How well do first-principles methods describe GdPt3 (Pm-3m)?

Lattice constant a: calculated: GGA-PBEsol 4.08 Å | expt.: 4.091 Å (diffraction)
Volume: calculated: PET-OMat-S (machine-learned potential) 17.87 Å³/atom; PBEsol+U 17.08 Å³/atom; r²SCAN 17.47 Å³/atom; GGA-PBE 17.81 Å³/atom; GGA-PBEsol 16.98 Å³/atom; MACE-MPA-0 (machine-learned potential) 18.02 Å³/atom | expt.: 17.12 Å³/atom (diffraction)